First-principles data

## Ag1 Ga1 Pd1 Pt1 (I4/mmm)
r2SCAN results
density of states N(E) averaged over approximately EF ± 0.2 eV: 0.259 states/eV per atom

## V2AlC (vanadium aluminum carbide) (R-3m), lattice parameters set to Ti2AlC values
PBEsol results
remark: doubtful
c-axis Drude plasma frequency: 3.907 eV

## Ag1 Cu2 Hf3 (Cmm2)
PBEsol results
bulk modulus: 137 GPa

## Nb1 Ni1 Pd1 Ta1 (P4mm)
PET-OMat-S (machine-learned potential) results
bulk modulus: 188 GPa

## Al1 Ga2 Rh3 (P4/mmm)
HSE06 results
softest optical mode frequency at q = 0 (negative if unstable): 88.40 cm⁻¹

## Pb2 S1 Te3 Zn2 (Pm)
r2SCAN results
cell volume per atom: 30.3 Å³ per atom

## Cd2 In1 N4 P1 (Pmn2_1)
PBEsol results
isotropic shear modulus μ (Hill approximation): 60.36 GPa
VRH Young's modulus: 159.9 GPa
νH: 0.324
aggregate compressional wave velocity VP: 5.894 km s⁻¹
speed of sound (shear waves, polycrystal): 3.006 km s⁻¹

## Al4 Cr1 (Im-3m)
LDA results
remark: without LO-TO splitting
top zone-centre optical mode: 430 cm⁻¹

## Nb1 Re4 (I4/mmm)
LDA results
density of states N(E) averaged over approximately EF ± 0.2 eV: 0.914 states/eV per atom

## Cs1 F6 Hf1 Li1 (P312)
r2SCAN results
density: 4.307 g/cm³
average nearest-neighbor distance: 2.120 angstrom
length of lattice vector a: 5.431 angstrom
length of lattice vector c: 6.525 angstrom
average Hf-site bond length (6 nearest neighbors): 2.004 angstrom

## Fe2Si (diiron silicide) (P-3m1), +1% (0001) biaxial strain, out-of-plane dimension fixed
PBEsol results
density of states N(E) averaged over approximately EF ± 0.2 eV: 0.587 states/eV per atom
spin polarization P close to the Fermi level: 51.23 %
maximum atom-resolved spin moment: 2.573 μB
strain-induced change in total energy: 4.068 meV atom⁻¹
mean in-plane stress (negative in compression): 6.091 GPa

## C4 Mg1 N4 S4 Zn1 (I-4)
LDA results
remark: doubtful: it relaxed to a cell whose proportions differ from the given one's by over 8%
formation energy from the elements: -0.16 eV atom⁻¹

## LaScCN2O2 (P3m1)
WC results
cell volume per atom: 14.0 Å³ per atom

## O3 Pt1 Sr1 (Imma), +2% (100) biaxial strain, out-of-plane dimension fixed
HSE06 results
theoretical electronic band gap: 1.39 eV

## Zn2In2O5 (R3m)
MACE-MPA-0 (machine-learned potential) results
formation energy from the elements: -1.59 eV atom⁻¹

## LaPdMnGe2 (I-4m2), at 5 GPa
HSE06 results
remark: without LO-TO splitting
top zone-centre optical mode: 252 cm⁻¹

## Pt2 S3 Te1 (P-3m1)
r2SCAN+D3(BJ) results
max. Γ phonon freq. (computed cell): 344.9 cm⁻¹

## Hf1 Ni2 Si2 (I4/mmm), P = 10 GPa
r2SCAN results
density of states N(E) averaged over approximately EF ± 0.2 eV: 0.491 states/eV per atom

## Sc2BiSbO8 (Cmmm)
HSE06 results
theoretical electronic band gap: 2.07 eV

## Cd5 Hg1 Se2 Te4 (C2)
PBEsol results
speed of sound (shear waves, polycrystal): 1.521 km s⁻¹
Debye temperature ΘD from the average sound velocity: 160.2 K

## Ba2ZrTiO6 (Fm-3m)
r2SCAN0 results
theoretical min. direct gap: 4.948 eV

## Ba1 O6 Si1 Te1 (P-6c2)
HSE06+BSE results
Eb (lowest direct exciton): 1.157 eV
BSE refractive index at 589 nm: 1.892

## Bi5 Ga3 In2 (I-4m2)
optB88-vdW results
cell volume per atom: 35.9 Å³ per atom

## Au1 Ca4 Zn1 (P4/mmm)
PBEsol results
ρ0λ within the basal plane: 14.34 10⁻¹⁶ Ω m²
bulk resistivity × MFP, c direction: 15.43 10⁻¹⁶ Ω m²
νH: 0.252
aggregate compressional wave velocity VP: 3.623 km s⁻¹
speed of sound (shear waves, polycrystal): 2.085 km s⁻¹
Debye temperature ΘD from the average sound velocity: 225.3 K

## 3R-WS2 (R3m), -0.5% uniaxial strain along [11-20]
PET-OMat-S+D3(BJ) (machine-learned potential) results
cell volume per atom: 17.6 Å³ per atom
expt.: unstrained WS2 (R3m): volume 17.74 Å³/atom (diffraction)

## Cd4 S6 Se1 Zn3 (R3m), P = 1 GPa
r2SCAN0 results
cell volume per atom: 22.8 Å³ per atom

## Hf1 N6 Ta2 Ti3 (P-6m2)
PET-OMat-S (machine-learned potential) results
cell volume per atom: 10.3 Å³ per atom

## Mo2 V1 (P-3m1)
r2SCAN results
cell volume per atom: 14.8 Å³ per atom

## Hf1 O1 Sc2 (Cmmm)
r2SCAN+rVV10 results
formation energy from the elements: -1.59 eV atom⁻¹

## Cd1 Cu2 O2 Se2 Sr2 (I4/mmm)
r2SCAN results
hole effective mass (harmonic mean over directions): 0.606 mₑ

## F6 Li1 Rb1 Zn1 (P312), under uniaxial strain of -1.5% in the [0001] direction
BEEF-vdW results
cell volume per atom: 16.7 Å³ per atom

## K4 Ni1 S8 Sb2 (P-1)
BEEF-vdW results
formation energy from the elements: -0.78 eV atom⁻¹